r²SCAN gives GeMnZn (P4/nmm) (remark: not the ground state) an enthalpy of formation of -0.08 eV per atom. r2SCAN+D3(BJ) predicts that chalcopyrite LiInTe2 (I-42d) has a static dielectric constant of 9.0. Experimentally, it has a static permittivity of 7.9 (tetragonal). SOGGA gives AlCu (Pmma) a density of states N(E) averaged over approximately EF ± 0.4 eV of 0.217 states/eV per atom and a max. Γ phonon freq. (computed cell) of 334.9 cm^-1. GGA-PBEsol gives L12 TiAl3 (Pm-3m) (+0.5% biaxial strain in the (001) plane) a wavenumber of the lowest-lying optical phonon at the Brillouin zone centre (negative if imaginary) of 257.6 cm^-1. GGA-PBEsol gives Ga3InO8Zn2 (R-3m) a wavenumber of the lowest-lying optical phonon at the Brillouin zone centre (negative if imaginary) of 100.8 cm^-1, a mean electronic dielectric constant ε∞ of 4.416, a mean κ_lat (T = 300 K) of 15.71 W m-1 K-1, a κph(300 K) perpendicular to the c axis of 14.68 W m-1 K-1, a κL,c(300 K) of 17.79 W m-1 K-1 and a κl,avg (300 K, no isotope scattering) of 15.88 W m-1 K-1. HSE12s gives Sc2HfIn (P4/mmm) an atomic volume of 23.1 A^3/atom. GW (G₀W₀@PBEsol) gives hcp Al (P63/mmc) a calculated energy band gap of 0.00 eV. Measurements on Al (phase not stated) find a band gap of 0 eV (a metal, no gap). GGA-PBEsol predicts that PdTi (P4/nmm) (remark: without LO-TO splitting) has a highest Γ-point phonon frequency of 273 cm^-1. DFT-LDA predicts that Sc3Si2 (P4/mbm) has a density of states N(E) averaged over approximately EF ± 0.2 eV of 1.037 states/eV per atom. DFT-LDA gives BiO5V (C2/c) a calculated smallest valence-to-conduction band gap at the same k-point of 0.773 eV. RPA@r2SCAN gives PTa (P-62m) an enthalpy of formation of -0.37 eV per atom. r²SCAN gives CaInLa2S (P4/mmm) (remark: without LO-TO splitting) a highest Γ-point phonon frequency of 396 cm^-1. r2SCAN+D3(BJ)-ATM predicts that AgAlS2 (P63/mmc) has an atomic volume of 19.4 A^3/atom. When AgAlS2 (P3m1) is measured, the volume is 18.14 Å³/atom (diffraction). DFT-LDA gives BrCl2In (C2/m) (+4.5% shear strain between [010] and [001]) a strain energy per atom of 1.603 meV per atom and a τ of 0.428 GPa. r2SCAN+rVV10 gives BaCrF6 (R-3m) (at 8 GPa) an atomic volume of 12.4 A^3/atom. In the lab, BaCrF6 (R-3m) at ambient pressure shows a volume of 13.83 Å³/atom (diffraction). HSE gives Cu4Zr2Se3S3 (Cm) an atomic volume of 20.5 A^3/atom. r²SCAN gives AlBi3Ga2H3Rb3 (R3) an atomic volume of 28.0 A^3/atom. r2SCAN+D3(BJ) predicts that Br2I4NaRb2Rh (C2/m) has an enthalpy of formation of -1.40 eV per atom. SevenNet-0 (machine-learned potential) gives GaTa3 (Pm-3n) a bulk modulus of 192 GPa. GGA-PBEsol gives MgSe2Zn (P-4m2) (at 2 GPa) a calculated smallest valence-to-conduction band gap at the same k-point of 1.872 eV. SevenNet-0 (machine-learned potential) predicts that Pt2AuZn (Pmm2) (remark: without LO-TO splitting) has a highest Γ-point phonon frequency of 152 cm^-1. GGA-PBEsol predicts that FrAgF5 (C2/m) (+2% biaxial strain in the (010) plane, other dimensions held) has a calculated energy band gap of 0.00 eV. HSE gives AsFrN2 (Fd-3m) a calculated smallest valence-to-conduction band gap at the same k-point of 1.174 eV. SevenNet-l3i5 (machine-learned potential) gives C3Cr2Ta2 (C2/m) a shear modulus (VRH average) of 83.25 GPa, a polycrystalline Young's modulus (Hill) of 223.8 GPa, a VRH Poisson's ratio of 0.344, a longitudinal sound speed in the polycrystalline material of 5.676 km/s, a speed of sound (shear waves, polycrystal) of 2.766 km/s and a Debye characteristic temperature from elastic data of 416.7 K.